DFT results

InSbNi2O6 (space group R3, #146), (0001) plane strained biaxially by +1% | DFT-r2SCAN | largest atomic spin magnetic moment 1.604 μB [expt.: InSbNi2O6 (R3): ordered moment 1.89 μB (for Ni, at 1.7 K, by neutron diffraction, on a powder)]
Sc2AlN3 (space group Immm, #71) | DFT-PBE (remark: doubtful) | lowest q = 0 optical phonon frequency ν_opt (minus sign if imaginary) 42.05 1/cm
TbYNi4 (space group F-43m), +2% biaxial strain in the (001) plane | PET-OMat-S (machine-learned potential) | volume 15.6 Å³ per atom
SnCdO3 (space group R32, #155), (11-20) plane strained biaxially by -1.6% | DFT-PBE | conduction-band effective mass 0.15 m_0
GaSbBr (space group P-3m1), on the lattice of GaSbI | PBE+D3(BJ) | mean nearest-neighbour distance 2.876 Å | ⟨d⟩ from the Br site to its 3 NNs 3.085 Å
VGe2Sb (space group R3m, #160) | revTPSS | electronic density of states near the Fermi level (within about 0.2 eV) 0.746 states/eV per atom | mean magnitude of the group velocity on the Fermi surface 2.555 10⁵ m/s
Zn5CdSb4 (space group P-42m, #111) | DFT-PBEsol | enthalpy of formation 0.18 eV per atom
AlScYN3 (space group P3m1, #156), (0001) plane strained biaxially by +1.5% | DFT-PBEsol | calculated minimum vertical band gap 1.435 eV
GeRuSe4 (space group Cmmm, #65), under 0.5 GPa | DFT-PBE | electronic density of states near the Fermi level (within about 0.2 eV) 0.824 states/eV per atom
MoVN2 (space group R-3m, #166) | DFT-PBE (remark: doubtful) | volume 9.5 Å³ per atom
rutile SnO2 | GW (G0W0 from PBE) | calculated minimum vertical band gap 2.732 eV [expt.: band gap 3.5 eV (rutile)]
Pb2SSe (space group Imma, #74) | DFT-PBE (remark: doubtful: it includes the strain energy of another functional's geometry) | energy per atom referenced to the P4/mmm atomic arrangement -4.481 meV per atom
Cd2SSe (space group P-4m2, #115) | DFT-PBEsol | volume 26.2 Å³ per atom
Ba2NF (space group P-3m1, #164), (0001) plane strained biaxially by +1.5% | DFT-PBE (remark: doubtful) | conduction-band effective mass 0.32 m_0
Ga2PSb (space group P-4m2) | DFT-HSE06 | calculated bandgap energy 0.88 eV
VTa2C3 (space group P-3m1, #164) | DFT-r2SCAN | volume 10.5 Å³ per atom
Fe4CaSb12 (space group Im-3, #204), in the unit cell of SrFe4Sb12 | DFT-PBE | calculated bandgap energy 0.00 eV [expt.: unstrained Fe4CaSb12 (filled skutterudite, Im-3): band gap 0 eV (a metal, no gap)]
TiSTe, 2D sheet | DFT-r2SCAN (remark: doubtful) | work function φ 5.05 eV
TiV2HfSi8 (space group Cm, #8), (001) plane strained biaxially by -0.5% | DFT-r2SCAN | a 13.50 Å | b-axis lattice constant 3.489 Å | unit cell dimension c 7.118 Å | ρ_calc 5.479 g/cm³ | mean nearest-neighbour distance 2.467 Å | minimum distance from Si to its nearest neighbors 2.355 Å
Nb2TiN3 (space group C2/c, #15) | DFT-r2SCAN | volume 10.4 Å³ per atom
Si3Ge3N8 (space group Pm), -2.25% biaxial strain in the (001) plane, other dimensions held | DFT-PBEsol | mean nearest-neighbour distance 1.740 Å | minimum distance from N to its nearest neighbors 1.704 Å | longest N–neighbour distance in the first coordination sphere 1.835 Å
ZrC (space group P63/mmc), at 15 GPa | DFT-r2SCAN | total DOS at the Fermi energy 0.139 states/eV per atom
orthorhombic PtSi (space group Pnma), +3% uniaxial strain along [001] | DFT-PBEsol | volume 15.1 Å³ per atom [expt.: unstrained PtSi (Pnma): volume 14.95 Å³/atom (diffraction)]
CoCuPt (space group P63/mmc) | MACE-MPA-0 (machine-learned potential) (remark: without LO-TO splitting) | highest Γ-point phonon frequency 226 1/cm
KSrNbPO6 (space group F-43m) | revTPSS | electronic density of states near the Fermi level (within about 0.2 eV) 0.390 states/eV per atom
WTeMo2O12 (space group Imm2, #44) | DFT-PBEsol | volume 14.0 Å³ per atom
Mo3WO8 (space group Pmm2, #25) | rev-vdW-DF2 | conduction-band effective mass 0.65 m_0
Ti4YLa3O12 (space group Im-3m, #229) | DFT-PBEsol | ρ_calc 6.268 g/cm³ | mean nearest-neighbour distance 2.105 Å | a 7.781 Å | ⟨d⟩ from the Ti site to its 6 NNs 1.945 Å
TiRb3F6 (space group I4/mmm, #139) | DFT-PBEsol | net magnetization 0.10 Bohr magnetons per atom
GaCo3Mn3Ge (space group P4mm, #99) | DFT-r2SCAN | electronic density of states near the Fermi level (within about 0.2 eV) 0.773 states/eV per atom | electron spin polarization in an energy window around E_F -28.30 % | largest atomic spin magnetic moment 2.974 μB
Ag5MnLu2B2 (space group P4/mbm, #127) | DFT-PBE | largest atomic spin magnetic moment 3.840 μB
GaTaF5 (space group Immm, #71) | DFT (LDA) (remark: doubtful: it relaxed to a cell whose proportions differ from the given one's by over 8%) | volume 16.8 Å³ per atom